Simulation summary

Q: What does HSE03 give for substitutional arsenic on the sulfur site (As_S) in hexagonal TlGaSSe (P-6m2, hexagonal) (1 of 8 replaced) (remark: doubtful)?
A: The net spin moment of the cell is 0.939 μB.

When BN (F-43m) is measured, the band gap is 6.4 eV (cubic).
Q: What does non-SCC DFTB+LJ (tight binding) give for zincblende boron nitride?
A: The computed band gap is 8.6 eV.

Q: What does PBEsol give for boron incorporated on the zinc sublattice (site 3 of 3) in MgO2Zn (Amm2, no. 38) (1 in 6)?
A: The substitution energy is 1.5 eV.

When Ag (Fm-3m) is measured, the volume is 17.06 Å³/atom (diffraction).
Q: What does PBE give for silver (Ag)?
A: The volume is 18 Å³/atom.